Simulation summary

compound & space group & system & theory & remark & result & experiment \\
\hline
AgNiAsBr & R3m & at 1.5 GPa & PBE & - & density of states within about 0.2 eV of the Fermi level 0.647 states/eV per atom; mean Fermi velocity 3.320 10⁵ m/s & - \\
hcp Ru & P63/mmc & - & PBEsol & - & density of states within about 0.2 eV of the Fermi level 0.773 states/eV per atom; mean Fermi velocity 7.072 10⁵ m/s; shear modulus (Hill average) 216.8 GPa; Young's modulus (Hill average) 539.3 GPa; elastic constant C11 633.0 GPa; elastic constant C12 207.3 GPa & shear modulus = 172.6 GPa, Young's modulus = 432 GPa (hcp), C11 = 563 GPa (hexagonal, single crystal, 298 K), C12 = 188 GPa \\
Ni3Cu3Sn2 & Pm & at 10 GPa & rSCAN & - & density of states within about 0.2 eV of the Fermi level 0.416 states/eV per atom & - \\
rhombohedral InBBi₂ & R3m, #160 & keeping the InBSb₂ lattice & PBEsol & - & density of states within about 0.2 eV of the Fermi level 0.280 states/eV per atom; mean Fermi velocity 5.164 10⁵ m/s & - \\
rhombohedral CdAuAlO₄ & R3m, #160 & - & PBEsol & - & density of states within about 0.2 eV of the Fermi level 0.274 states/eV per atom & - \\
trigonal PbSiGe₂ & P3m1, #156 & - & RPBE & doubtful: the k-mesh, or the interpolation on it, may be too coarse & density of states within about 0.2 eV of the Fermi level 0.128 states/eV per atom & - \\
Nb3V2CN4 & R-3m & - & LDA & - & density of states within about 0.2 eV of the Fermi level 0.558 states/eV per atom & - \\
orthorhombic PbSn & F222, #22 & biaxial ε_∥ = -1%, (100) plane & PBEsol & - & density of states within about 0.2 eV of the Fermi level 0.535 states/eV per atom; energy relative to the unstrained cell 1.796 meV/atom; mean in-plane stress, positive in tension -0.887 GPa & - \\
Nb3Sn & Pm-3m & - & LDA & doubtful: the k-mesh, or the interpolation on it, may be too coarse & density of states within about 0.2 eV of the Fermi level 0.995 states/eV per atom; mean Fermi velocity 3.138 10⁵ m/s & - \\
WPtS4 & I-4 & - & PBE & - & density of states within about 0.2 eV of the Fermi level 0.481 states/eV per atom & - \\
tetragonal RuWO₅ & I4mm, #107 & keeping the SnWO₅ lattice & PBEsol & - & density of states within about 0.2 eV of the Fermi level 0.355 states/eV per atom; spin polarisation near the Fermi level -37.91 % & - \\
tetragonal CrReO₆ & P4mm, #99 & - & PBEsol & - & density of states within about 0.2 eV of the Fermi level 0.274 states/eV per atom & - \\